{"formula": "yttrium orthoaluminate perovskite", "case": "+3% biaxial strain in the (100) plane, other dimensions held", "xc": "DD-PBE0", "calculated smallest direct gap [eV]": 7.720}
{"formula": "Ag₆CaGe₂", "sg": "P4/mmm", "case": "-1% biaxial strain in the (001) plane", "xc": "DFT-r2SCAN", "lattice constant a [Å]": 4.308, "lattice constant c [Å]": 9.181, "density [g/cm³]": 8.113, "mean distance to the nearest neighbour [Å]": 2.700, "longest distance from Ag to its first shell of neighbours [Å]": 3.387, "strain normal to the (001) plane [%]": 1.229}
{"formula": "YCo", "sg": "P63/mmc", "xc": "DFT-r2SCAN", "formation energy [eV/atom]": -0.1}
{"formula": "MoPdSi", "sg": "Pnma", "xc": "DFT-r2SCAN", "volume [Å³/atom]": 14}
{"formula": "ordered Mg₀.₇₅Zn₀.₂₅Ge₀.₅Si₀.₅O₃", "sg": "P1", "xc": "DFT-r2SCAN", "remark": "doubtful", "hole mass (harmonic mean over directions) [m_e]": 2.469}
{"formula": "FePd₂Zr", "sg": "I4/mmm", "xc": "DFT-PBEsol", "bulk modulus [GPa]": 177}
{"formula": "B20 cobalt monosilicide", "case": "+1% uniaxial strain along [111]", "xc": "MACE-MPA-0 (machine-learned potential)", "energy relative to the unstrained cell [meV/atom]": 1.138, "uniaxial stress, positive in tension [GPa]": 3.370}
{"formula": "Al₃Co₂Fe₂Si", "sg": "P4/mmm", "case": "P4/mmm order with 25% unlike pairs", "xc": "PET-OMat-S (machine-learned potential)", "formation energy [eV/atom]": -0.5}
{"formula": "InLa₆Pb₂", "sg": "P6̄2m", "xc": "DFT-r2SCAN", "density of states within about 0.2 eV of the Fermi level [states/eV per atom]": 1.341}
{"formula": "Ag₃CuS₂", "sg": "I4₁/a", "case": "+1.6% biaxial strain in the (001) plane", "measured": "unstrained Ag3CuS2 (room-temperature tetragonal, I41/amd): band gap = 1.05 eV (powder, 300 K, diffuse reflectance)", "xc": "PBEsol+D3(BJ)", "calculated band gap [eV]": 1.1}
{"formula": "CuV", "sg": "P4/mmm", "xc": "MN12-SX", "calculated band gap [eV]": 0.0}
{"formula": "TiMoWO9", "sg": "P4mm", "xc": "optB88-vdW+U", "magnetic moment [μB/atom]": 0.0}